trigonal Li2BaSe2 [P-3m1] / GGA-PBEsol / effective mass of electrons 0.61 m_e
cubic VPtAl [F-43m] / HSE12 / effective mass of electrons 0.36 m_e
Al4CO4 [Cmc21], +0.5% biaxial strain in the (001) plane / GGA-PBEsol (remark: without LO-TO splitting) / highest-frequency Γ mode without LO–TO splitting 885 1/cm
rhombohedral Sn3Si2 [R3m] / r2SCAN+D3(BJ)-ATM / formation energy per atom 0.1 eV per atom
tetragonal In2SeI4 [I4/mmm] / GGA-PBEsol / hole effective mass m_h* harmonically averaged over directions 0.248 m_e
orthorhombic HfTi2Fe [Immm] / HSE06 / formation energy per atom 0.1 eV per atom
monoclinic AlGaSe3 [Cc] / SevenNet-l3i5 (machine-learned potential) / formation energy per atom -0.7 eV per atom
monoclinic SrZrSi2O7 [C2] / PBE0 / calculated smallest direct gap 7.350 eV
monoclinic LuTaO4 [P2/c] / PET-MAD-S 1.6 (machine-learned potential) / average volume per atom 12 Å³/atom; vs observed: volume = 11.92 Å³/atom (diffraction)
Ca2Pd2Si [Immm], on the lattice of La2Pd2Si / GGA-PBEsol (remark: doubtful) / DOS near E_F (about ±0.2 eV) 0.524 states/eV per atom
rhombohedral Sr2PdPt [R3m], lattice fixed to that of Sr2PdCu / r²SCAN (remark: without LO-TO splitting) / highest-frequency Γ mode without LO–TO splitting 222 1/cm
trigonal InAl2AsSb2 [P3m1] / GGA-PBEsol / bulk modulus 53 GPa
GaSi2Ge [R3m] / HISS / calculated band gap 0.0 eV
trigonal SrCoO6Br [P312], under uniaxial strain of -1% in the [0001] direction / HSE06 / calculated band gap 2.9 eV
monoclinic Ga2Al4N3P3 [Cm] / GGA-PBEsol / θ_D from elastic constants 574.0 K
rhombohedral Zn2HfSiO6 [R3] / SevenNet-l3i5+D3(BJ) (machine-learned potential) / bulk modulus 218 GPa
trigonal Ti3S2Se3Te [P3m1] / HSE12s+SOC / calculated band gap 0.0 eV
trigonal Li5Cd4 [P-3m1] / r²SCAN / formation energy per atom -0.2 eV per atom
tetragonal SnGeO4 [I4_1md] / rigid-ion Morse (force field) / energy of mixing ΔE_mix (reference states: GeO2 and SnO2, both in space group P42/mnm) 44.59 meV per atom
trigonal TaV2Pd9 [P-3m1] / GGA-PBEsol (remark: doubtful) / energy of mixing ΔE_mix (reference states: VPd3 and TaPd3, both in space group Pm-3m) -50.43 meV per atom
trigonal BeCdHgSe3 [P3m1] / GGA-PBEsol / c33 114.3 GPa / c44 17.38 GPa / Poisson's ratio (Hill) 0.354 / polycrystalline longitudinal sound velocity 3.545 km s⁻¹ / shear sound speed (polycrystalline) 1.684 km s⁻¹ / θ_D from elastic constants 194.4 K
rocksalt NaBr [Fm-3m] / M05 / calculated band gap 6.8 eV; vs observed: band gap = 7.5 eV (NaCl structure, approximate value)
MgGeO3 [P21/m] / HLE16 / hole effective mass m_h* harmonically averaged over directions 4.661 m_e
AgCuAl [P-6m2] / GGA-PBEsol (remark: without LO-TO splitting) / highest-frequency Γ mode without LO–TO splitting 297 1/cm
orthorhombic RuIr5 [Cmmm], (001)-plane biaxial strain: +1% / SevenNet-l3i5 (machine-learned potential) (remark: without LO-TO splitting) / highest-frequency Γ mode without LO–TO splitting 220 1/cm
trigonal In3AlAs2Bi2 [P3m1] / HSE06 (remark: without LO-TO splitting) / highest-frequency Γ mode without LO–TO splitting 333 1/cm
orthorhombic InAl2PAs2 [Imm2], at p = 1 GPa / TPSSh / calculated smallest direct gap 2.420 eV
Ag2CdGeS2Se2 [Fmm2] / PET-OMat-S (machine-learned potential) / lowest zone-centre optic mode frequency (negative when imaginary) 31.57 1/cm
tetragonal Zr4Cu3In [P4/mmm] / SevenNet-0 (machine-learned potential) / c44 50.06 GPa / Poisson's ratio (Hill) 0.392 / polycrystalline longitudinal sound velocity 4.548 km s⁻¹ / shear sound speed (polycrystalline) 1.917 km s⁻¹ / θ_D from elastic constants 242.2 K
Mo3TiC2Sn2 [P3m1], on the lattice of Nb3TiC2Sn2 / GGA-PBEsol (remark: doubtful: the average over energy may be far from the value at the Fermi level itself, and can even change the other way) / DOS near E_F (about ±0.2 eV) 0.594 states/eV per atom
hexagonal BaTiAs2 [P6_3/mmc], (0001)-plane biaxial strain: +2.4% / HISS / DOS near E_F (about ±0.2 eV) 0.114 states/eV per atom / average in-plane normal stress (+ tensile, − compressive) 2.608 GPa
A15 Nb3Pt [Pm-3n] / LAK / average volume per atom 18 Å³/atom; vs observed: volume = 17.16 Å³/atom (diffraction)